DFT results

Q: What does SCAN give for cubic AgMgAuSn (F-43m) (on the lattice of LiMgAuSn)?
A: The theoretical band gap E_g is 0.00 eV.

Task: estimate the DFT (LDA) result for Y2Sc5N7 (R-3m) (+3% biaxial strain in the (0001) plane).
Answer: DOS near E_F (about ±0.4 eV) 0.047 states/eV per atom and mean in-plane stress (negative in compression) 12.55 GPa

Task: estimate the PET-OMat-S (machine-learned potential) result for orthorhombic Co3Cu (Cmmm) (remark: without LO-TO splitting).
Answer: maximum zone-center phonon frequency (no LO-TO splitting) 282 cm-1

Q: What does DFT (PBE) give for orthorhombic Si3C2Ge (Imm2)?
A: The DOS near E_F (about ±0.2 eV) is 0.134 states/eV per atom.

Task: estimate the rVV10 result for hexagonal HfSe2 (P63/mmc).
Answer: lowest optical phonon frequency at Γ (imaginary shown as negative) 16.94 cm-1

Task: estimate the PET-OMat-S (machine-learned potential) result for trigonal CdHgZn2S4 (P3m1).
Answer: bulk modulus K 58 GPa

Task: estimate the DFT (r2SCAN) result for tetragonal Pb2TiRuO6 (P4/mmm).
Answer: DOS near E_F (about ±0.2 eV) 0.372 states/eV per atom

Q: What does hybrid DFT (HSE06) give for a 2D slab of Mo2SeTe3 (+1% uniaxial strain along a shortest lattice vector, other dimensions held) (remark: doubtful)?
A: The valence band maximum below the vacuum level is 5.49 eV.

Task: estimate the DFT (PBEsol) result for monoclinic Hf5Zr2C7 (C2/m).
Answer: lattice constant a 10.85 Å, b-axis length 3.269 Å, lattice parameter c 9.809 Å, mass density 11.12 g/cc, mean NN distance 2.303 Å and lattice parameter β (conventional cell) 95.76 °

Task: estimate the DFT (r2SCAN) result for monoclinic Hf2Nb2Mo2C5 (Cm) (-1.6% biaxial strain in the (001) plane).
Answer: lattice constant a 5.454 Å, b-axis length 9.234 Å, lattice parameter c 5.576 Å, mass density 9.997 g/cc, mean NN distance 2.118 Å and d_min(Nb–first shell) 2.096 Å

Q: What does DFT (PBEsol) give for rhombohedral Hf2W2C3 (R-3m) (+0.5% uniaxial strain along [0001])?
A: The DOS near E_F (about ±0.2 eV) is 0.470 states/eV per atom.

Task: estimate the PET-OMat-S (machine-learned potential) result for trigonal Na3LiS4 (P3m1) (+2% biaxial strain in the (0001) plane, other dimensions held).
Answer: strain energy E_s 3.745 meV/atom and mean in-plane stress (negative in compression) 1.351 GPa

Experimentally, AuSn (P63/mmc) has a volume of 22.35 Å³/atom (diffraction).
Task: estimate the DFT (PBEsol) result for delta-AuSn.
Answer: average volume per atom 22.5 A^3/atom

Task: estimate the DFT (PBEsol) result for InAl3O6 (R3) (-2% biaxial strain in the (0001) plane).
Answer: lowest optical phonon frequency at Γ (imaginary shown as negative) 182.2 cm-1, mean electronic dielectric constant ε_∞ 3.642, n_avg (long-wavelength limit, mean over directions) 1.908 and birefringence n_∥ − n_⊥ relative to the optic axis -0.010

Measurements on CrB (Cmcm) find a volume of 8.50 Å³/atom (diffraction).
Q: What does vdW-DF-C09 give for orthorhombic CrB?
A: The average volume per atom is 8.2 A^3/atom.

Task: estimate the PET-OMat-S+D3(BJ) (machine-learned potential) result for trigonal HfZr3Se8 (P-3m1) (+1.6% biaxial strain in the (0001) plane, other dimensions held).
Answer: lowest optical phonon frequency at Γ (imaginary shown as negative) 61.13 cm-1